orthorhombic Mg$_2$Pd$_5$Tl (Pbam), (201) surface
functional: RPBE
CO adsorption energy (RPBE): -1.54 eV

hexagonal Bi$_3$OSe$_3$ (P6$_3$/m), (10$\bar{1}$1) surface
functional: r²SCAN+rVV10
VBM depth below vacuum: 4.09 eV

rhombohedral GaAlO$_3$ (R32)
functional: DFT (r2SCAN)
K$_0$: 246 GPa

Ni6Sn2B (Fm-3m)
functional: r²SCAN+rVV10
mean atomic volume: 11.8 Å³/atom

beta-arsenic(III) telluride
functional: hybrid DFT (HSE06)
theoretical E$_g$^dir: 0.56 eV
expt.: As2Te3 (C2/m): band gap = 1.0 eV (298 K)

K3Nb(O2)4 (I-42m)
functional: hybrid DFT (HSE06)
theoretical E$_{gap}$: 4.64 eV

tetragonal NiRuGa$_2$ (P4/mmm)
functional: DFT (r2SCAN)
E$_f$: -0.39 eV atom⁻¹

tetragonal TiZn$_8$Ge$_3$Si$_4$P$_{16}$ (I$\bar{4}$), (110) surface
functional: DFT (r2SCAN)
surface energy σ: 1.22 J m-2

orthorhombic cadmium(II) sulfate (Cmcm)
functional: hybrid DFT (HSE06)
mean atomic volume: 13.4 Å³/atom
expt.: CdSO4 (Pmn21): volume = 12.12 Å³/atom (diffraction)

Li2ZnSiS4 (I-42m)
functional: r²SCAN+rVV10
mean atomic volume: 18.8 Å³/atom

orthorhombic CsYHgTe$_3$ (Cmcm), (010) surface
functional: r²SCAN+rVV10
VBM depth below vacuum: 2.92 eV

rhombohedral Rb$_3$K$_3$Zn$_4$Sn$_3$Se$_{13}$ (R3m)
functional: r²SCAN+rVV10
shear modulus μ: 8 GPa
modulus of elasticity in tension: 19 GPa

monoclinic Cu$_3$Ga$_3$Te$_4$Se$_2$ (C2), (310) surface
functional: r²SCAN+rVV10
surface energy σ: 0.55 J m-2

cubic Gd$_3$MgO (Pm$\bar{3}$m), (110) surface
functional: DFT (r2SCAN)
surface energy σ: 0.99 J m-2

cubic ordered Sn$_{0.5}$Ge$_{0.5}$ (F$\bar{4}$3m), (311) surface
functional: DFT (r2SCAN)
surface energy σ: 0.99 J m-2

monoclinic zinc diarsenide (P2$_1$/c), carriers: electrons, level: amset, length: 16, thickness: 5, oxide: 1, gates: 2, supply: 0.7, off: -8
functional: DFT (r2SCAN)
electron mobility along the channel: 2060 cm²/Vs
electron–polar-phonon scattering rate in the channel: 8.1 per ps

tetragonal Ca$_3$MnZr$_4$(AsO$_4$)$_8$ (I$\bar{4}$2m)
functional: B3LYP
theoretical E$_{gap}$: 4.40 eV

Cd3BeSe4 (P-43m)
functional: the study of doping limits (r²SCAN+rVV10, against HSE06's band edges)
n-type doping limit below the CBM: -0.28 eV
p-type doping limit above the VBM: -0.16 eV

tetragonal Ta$_2$Te (P4/nmm)
functional: DFT (LDA)
magnetization M: 0.00 Bohr magnetons per atom

orthorhombic ordered Zr$_{0.5}$Ti$_{0.5}$Si (Pmn2$_1$)
functional: DFT (PBEsol)
mean atomic volume: 15.9 Å³/atom

monoclinic Cu$_2$HgGeTeS$_3$ (Cm), Ni atom occupying a Cu lattice site (Ni$_{\mathrm{Cu}}$)
functional: the study of a defect (r²SCAN, along one configuration coordinate)
room-temperature linewidth of the acceptor emission band: 0.17 eV

η2-CuAl, (10$\bar{1}$) surface
functional: DFT (PBEsol)
work function Φ: 4.42 eV

cubic Zn$_2$Ti$_3$O$_8$ (P4$_3$32), (110) surface
functional: DFT (r2SCAN)
VBM depth below vacuum: 7.94 eV

TaMn3 (P3m1)
functional: DFT (PBEsol)
E$_f$: -0.15 eV atom⁻¹